Computed values

According to DFT (PBEsol), Fe3Co4Ni5 [Pmm2] has a cell parameter a of 3.486 Å, a b lattice parameter of 3.486 Å, a lattice parameter c of 10.44 Å, a crystal density of 9.123 g/cm3 and a mean nearest-neighbour (NN) spacing of 2.451 Å.
At the HSE06 hybrid DFT level, ordered In0.5Ga0.5Al2NP2 [Cm] shows a cell parameter a of 6.339 Å, a b lattice parameter of 11.00 Å, a lattice parameter c of 6.334 Å, a crystal density of 3.523 g/cm3, a mean nearest-neighbour (NN) spacing of 2.080 Å and an angle between the a and c axes of the conventional cell of 108.5 deg.
At the DFT (PBEsol) level, HfZrO4 [I41/a] shows a cell parameter a of 5.048 Å, a lattice parameter c of 10.31 Å, a crystal density of 8.439 g/cm3, a mean nearest-neighbour (NN) spacing of 2.060 Å and a shortest interatomic distance involving Zr of 2.078 Å.
According to HSE06 hybrid DFT, Na2ZnBr4 [Cmmm] (-1% biaxial strain in the (001) plane) has a cell parameter a of 8.534 Å, a b lattice parameter of 11.61 Å, a lattice parameter c of 3.994 Å, a crystal density of 3.618 g/cm3, a mean nearest-neighbour (NN) spacing of 2.722 Å and a d_min(Br–first shell) of 2.607 Å.
At the HSE06 hybrid DFT level, NaBe2Zn2P3 [C2/m] (R-3m order with 67% unlike pairs) shows a cell parameter a of 6.781 Å, a b lattice parameter of 3.914 Å, a lattice parameter c of 10.37 Å, a crystal density of 3.272 g/cm3 and a mean nearest-neighbour (NN) spacing of 2.325 Å.
At the r2SCAN meta-GGA level, Ba2HfTaO6 [P4/mmm] (biaxially strained by -2% in the (110) plane) shows a cell parameter a of 5.821 Å, a lattice parameter c of 4.047 Å, a crystal density of 8.846 g/cm3, a mean nearest-neighbour (NN) spacing of 2.190 Å, a d_min(O–first shell) of 1.992 Å and a maximum first-shell bond length around oxygen of 2.117 Å.
According to HSE06 hybrid DFT, ordered Sc0.6In0.2Ga0.2N [Imm2] (biaxially strained by -3% in the (001) plane) has a cell parameter a of 3.065 Å, a b lattice parameter of 4.383 Å, a lattice parameter c of 16.03 Å, a crystal density of 6.005 g/cm3, a mean nearest-neighbour (NN) spacing of 2.170 Å and a d_min(Ga–first shell) of 2.119 Å.
According to r2SCAN meta-GGA, Ag8Al3Ga3 [Pm] (Pm order with 67% unlike pairs) has a cell parameter a of 5.071 Å, a b lattice parameter of 2.944 Å, a lattice parameter c of 15.85 Å, a crystal density of 8.138 g/cm3, a mean nearest-neighbour (NN) spacing of 2.778 Å and an angle between the a and c axes of the conventional cell of 96.04 deg.
At the r2SCAN meta-GGA level, TaRh5 [Cmmm] (biaxially strained by +0.5% in the (010) plane) shows a cell parameter a of 3.869 Å, a b lattice parameter of 11.45 Å, a lattice parameter c of 3.881 Å, a crystal density of 13.44 g/cm3, a mean nearest-neighbour (NN) spacing of 2.690 Å and a d_min(Rh–first shell) of 2.684 Å.
At the rVV10 level, C6N6O3 [P21] shows a cell parameter a of 5.790 Å, a b lattice parameter of 7.563 Å, a lattice parameter c of 9.149 Å, a crystal density of 1.783 g/cm3, a mean nearest-neighbour (NN) spacing of 1.266 Å and an angle between the a and c axes of the conventional cell of 108.4 deg. Measurements on it find a = 6.093, b = 7.504, c = 9.297 Å (293 K, on the paper's own axes).
At the DFT (PBEsol) level, Ni7Cu2 [P-31m] (P = 4 GPa) shows a cell parameter a of 4.237 Å, a lattice parameter c of 6.005 Å, a crystal density of 9.567 g/cm3, a mean nearest-neighbour (NN) spacing of 2.431 Å, a d_min(Ni–first shell) of 2.424 Å and a maximum first-shell bond length around nickel of 2.463 Å.
At the DFT (PBEsol) level, Sc5MnPd4 [P4/mmm] (without spin polarization) shows a cell parameter a of 3.209 Å, a lattice parameter c of 16.41 Å, a crystal density of 6.930 g/cm3 and a mean nearest-neighbour (NN) spacing of 2.773 Å.
According to HSE06 hybrid DFT, ordered Ba0.2Ca0.8Te0.6Se0.4 [Cm] (biaxially strained by +2.4% in the (010) plane) has a cell parameter a of 15.28 Å, a b lattice parameter of 4.403 Å, a lattice parameter c of 11.28 Å, a crystal density of 4.211 g/cm3, a mean nearest-neighbour (NN) spacing of 3.108 Å and a d_min(Se–first shell) of 2.992 Å.
At the r2SCAN+D3(BJ) level, C8H7SbTe2 [P21] shows a cell parameter a of 3.798 Å, a b lattice parameter of 11.24 Å, a lattice parameter c of 11.88 Å, a crystal density of 3.173 g/cm3, a mean nearest-neighbour (NN) spacing of 1.313 Å and an angle between the a and c axes of the conventional cell of 97.69 deg.
According to r2SCAN meta-GGA, SrNiPdSi [R3m] has a cell parameter a of 4.141 Å, a lattice parameter c of 16.03 Å, a crystal density of 5.877 g/cm3, a mean nearest-neighbour (NN) spacing of 2.591 Å and a shortest interatomic distance involving Pd of 2.454 Å.
According to DFT (PBEsol), CoPd7Pt [Imm2] (ferromagnetic order) has a cell parameter a of 3.831 Å, a b lattice parameter of 8.171 Å, a lattice parameter c of 8.178 Å, a crystal density of 12.96 g/cm3 and a mean nearest-neighbour (NN) spacing of 2.676 Å.